Computed values

crystal; space group; case; functional; remark; result; measured
rhombohedral sodium bismuth sulfide (NaBiS2); #166; (11-20) slab, 16.1 Å thick layer; r²SCAN; doubtful: it includes the strain energy of another functional's geometry; E_surf 0.49 J m-2; -
Pt2GeSi; Pm; neutral Si-on-Ge antisite (site 2 of 4), 32-atom cell; r²SCAN; -; "average outward breathing displacement of the defect's nearest neighbours -0.053 Å; largest displacement magnitude among host-lattice atoms 0.111 Å"; -
orthorhombic ordered Zr0.5Ti0.5Si2; #38; Ni substituting for Si (site 4 of 4), 1 out of 20; r²SCAN; -; energy of substitution -0.11 eV; -
rhombohedral ordered Hg0.5Zn0.5S (11-20) surface; #160; 7.9 Å thick layer; GGA-PBEsol; -; E_surf 0.30 J m-2; -
cubic ordered Ta0.75Nb0.25C; #221; W substituting for Nb, 1 out of 4; DFT-LDA; -; electronic DOS in a window of about ±0.4 eV centered on the Fermi energy 0.334 states/eV per atom; -
cubic intermetallic LiZn (001) surface; #227; 5.9 Å thick layer; rSCAN; -; electronic DOS in a window of about ±0.2 eV centered on the Fermi energy 0.371 states/eV per atom; -
NiCuAl2; Imm2; (100) surface, 5.5 Å film; GGA-PBE; doubtful; electronic DOS in a window of about ±0.2 eV centered on the Fermi energy 0.302 states/eV per atom; -
orthorhombic cesium rubidium selenide (CsRbSe3); #36; -; GGA-PBEsol; -; "volumetric mass density 4.407 g/cc; avg. NN distance r_NN 2.827 Å; lattice constant a 7.560 Å; length of lattice vector b 11.54 Å; lattice constant c 7.868 Å; average nearest-neighbor distance around Rb (CN = 7) 3.551 Å"; -
rhombohedral manganese sulfide (MnS); #166; Se substituting for S, 1 out of 14; SevenNet-l3i5 (machine-learned potential); -; energy of substitution 0.44 eV; -
tetragonal ordered Mg0.5Zn0.5O (110) surface; #123; 4.2 Å thick layer; HSE06@PBE; -; computed band gap E_g 2.92 eV; Mg0.5Zn0.5O (alloy): band gap 4.5 eV (film, metastable solid solution)
Sr2ZnWO6; P21/c; -; GGA-PBE; -; "lattice constant a 5.684 Å; length of lattice vector b 5.688 Å; lattice constant c 9.822 Å; volumetric mass density 6.669 g/cc; avg. NN distance r_NN 2.079 Å; lattice angle β of the conventional cell 125.3 deg"; a = 5.632 Å (powder XRD, on the paper's own axes)
orthorhombic tungsten vanadium oxide (WVO4); #31; -; GGA-PBEsol; -; formation energy from the elements -2.23 eV per atom; -
orthorhombic intermetallic LaAu (010) surface; #63; 17.0 Å thick layer; r²SCAN; -; "avg. NN distance r_NN 3.141 Å; height difference between the highest and lowest nuclei in the film 14.58 Å; min. internuclear distance 3.089 Å"; -
cubic intermetallic MnZn (110) surface; #221; 10.4 Å thick layer; GGA-PBEsol; -; "electronic DOS in a window of about ±0.2 eV centered on the Fermi energy 0.782 states/eV per atom; spin polarization P close to the Fermi level -56.88 %; largest local spin magnetic moment μ_spin 3.361 μB"; -
hexagonal ordered Sr0.5Ca0.5O (11-20) surface; #187; 3.4 Å thick layer; MACE-MPA-0 (machine-learned potential); -; E_surf 0.68 J m-2; -
orthorhombic tungsten titanium molybdenum selenide (W2TiMoSe8); #25; -; PBE+D3(BJ); -; computed band gap E_g 0.00 eV; -